First-principles data

compound & symmetry & system & functional & result & experiment \\
\hline
AuCuSnBi & P3m1 & +1% biaxial strain in the (11-20) plane & SevenNet-l3i5 (machine-learned potential) & lowest zone-center optical phonon frequency (negative if imaginary) 49.46 cm-1 & - \\
Y$_2$CdO$_4$ & I4/mmm & at 4 GPa & PBEsol & atomic volume 13 Å3/atom & - \\
LuPdZnAl & F$\bar{4}$3m & - & PBE & elastic stiffness constant C$_{44}$ 29.45 GPa; polycrystalline Poisson's ratio ν (Hill average) 0.393; longitudinal sound speed in the polycrystalline material 3.837 km s⁻¹; polycrystalline shear wave velocity 1.611 km s⁻¹; Debye temperature from elastic constants 208.9 K & - \\
AlBN$_2$ & Cm & +0.8% biaxial strain in the (100) plane & LDA & atomic volume 9 Å3/atom & - \\
CdZnSeTe & R3m & - & PBE & lowest zone-center optical phonon frequency (negative if imaginary) 39.04 cm-1 & - \\
cadmium silicon diphosphide & P3m1 & - & rVV10 & atomic volume 23 Å3/atom & - \\
HfZrCl8 & P-1 & - & HSE06@PBE & calculated E$_g$^dir 5.268 eV & - \\
open-framework elemental silicon (Si24) & Cmcm & - & EDIP (force field) & atomic volume 22 Å3/atom & Si (Fd-3m): volume = 20.02 Å³/atom (300 K, diffraction) \\
cubic Ag2O & Pn-3m & - & PBEsol & lowest zone-center optical phonon frequency (negative if imaginary) 37.44 cm-1 & - \\
FeCoNi$_2$ & Pmma & +1.6% biaxial strain in the (001) plane & MACE-MPA-0 (machine-learned potential) & strain-induced change in total energy 6.378 meV/atom; mean in-plane stress σ$_∥$ (positive = tensile) 5.563 GPa & - \\
In$_2$Ga$_2$SSe$_3$ & R3m & +0.8% biaxial strain in the (0001) plane & PBE+D3(BJ) & atomic volume 26 Å3/atom & - \\
Ga3PAs2 & Cm & +2.4% uniaxial strain along [001], other dimensions held & PBE+D3(BJ) & hole conductivity effective mass (directional harmonic mean) 0.110 m_0; strain-induced change in total energy 4.847 meV/atom; σ (uniaxial, tension positive) 2.906 GPa & - \\
ReSeTe & P$\bar{6}$m2 & - & PBE+D3(BJ) & ΔH$_f$ 0.1 eV/atom & - \\
L12 CuNi$_3$ & - & at 2 GPa & LDA (VWN) & Fermi-surface average of v$_F$ 2.446 10⁵ m/s; largest local magnetic moment (spin contribution) 0.437 Bohr magnetons & - \\
LaIrSi$_3$ & I4mm & -1.5% biaxial strain in the (110) plane & MACE-MPA-0 (machine-learned potential) & atomic volume 18 Å3/atom & unstrained LaIrSi3 (I4mm): volume = 18.04 Å³/atom (diffraction) \\
wurtzite indium(III) phosphide & - & +1.2% uniaxial strain along [0001] & PBEsol & a-axis lattice constant 4.138 Å; unit-cell parameter c 6.894 Å; crystal density 4.736 g cm⁻³; mean nearest-neighbour (NN) spacing 2.546 Å; distance from phosphorus to the closest atom in its first coordination shell 2.546 Å; distance from P to its farthest first-shell neighbor 2.566 Å & InP (P63mc): a = 4.142, c = 6.801 Å (nanostructure, X-ray diffraction); unstrained InP (F-43m): density = 4.79 g/cm³ (theoretical density) \\
wurtzite zinc(II) selenide & - & -0.8% uniaxial strain along [0001] & Stillinger-Weber (force field) & strain-induced change in total energy 0.350 meV/atom; σ (uniaxial, tension positive) -0.612 GPa & - \\
Sc$_3$InN$_4$ & C2/m & -1.5% biaxial strain in the (001) plane, other dimensions held & LDA & calculated E$_g$^dir 1.401 eV & - \\
KRbPb$_2$O$_3$ & R$\bar{3}$m & - & LDA & atomic volume 22 Å3/atom & - \\
Zn$_5$S$_3$Se$_2$ & R3m & at 3 GPa & PBEsol & a-axis lattice constant 3.812 Å; unit-cell parameter c 46.88 Å; crystal density 4.905 g cm⁻³; mean nearest-neighbour (NN) spacing 2.311 Å; distance from sulfur to the closest atom in its first coordination shell 2.283 Å; distance from S to its farthest first-shell neighbor 2.315 Å & - \\
barium dichloride & Pnma & - & PW91 & calculated E$_g$^dir 5.028 eV & - \\
C$_3$Si$_5$ & Cmm2 & - & LDA & density of states within about 0.2 eV of the Fermi energy 0.360 states/eV per atom & - \\
Sn$_2$SeTe & Cm & -1.5% uniaxial strain along [001] & MACE-MPA-0 (machine-learned potential) & atomic volume 30 Å3/atom & - \\
germanium monoselenide & - & two-dimensional (2D) nanosheet & LDA & hole conductivity effective mass (directional harmonic mean) 0.120 m_0; average in-plane Young's modulus Y$_{2D}$ 48.92 N/m & - \\
PdCoNi2 & F-43m & - & PBE & ΔH$_f$ 0.2 eV/atom & - \\
Ga$_3$AlN$_4$ & P$\bar{4}$3m & -2% biaxial strain in the (001) plane & r2SCAN+D3(BJ) & strain-induced change in total energy 8.673 meV/atom; mean in-plane stress σ$_∥$ (positive = tensile) -6.064 GPa & - \\
Hf$_2$ZrO$_6$ & P$\bar{3}$m1 & at 5 GPa & PBE & atomic volume 11 Å3/atom & - \\
Li2TiWO6 & R3 & +1.2% uniaxial strain along [0001] & HSE06 & calculated E$_g$^dir 4.272 eV & - \\
LaMn$_2$SbBi & P3m1 & - & optB88-vdW & net spin moment 0.0 μ_B/atom & - \\
In$_3$Al$_2$GaSe$_6$ & - & two-dimensional (2D) nanosheet, +0.75% biaxial strain in its plane & PET-MAD-S 1.6+D3(BJ) (machine-learned potential) & strain-induced change in total energy 0.964 meV/atom; mean normal membrane stress (tension positive) 0.622 N/m & - \\
hafnium disulphide & P6$_3$mc & - & PBE+D3(BJ) & calculated E$_g$^dir 1.886 eV & - \\
NbOS & Cmmm & at 8 GPa & PBE & atomic volume 15 Å3/atom & - \\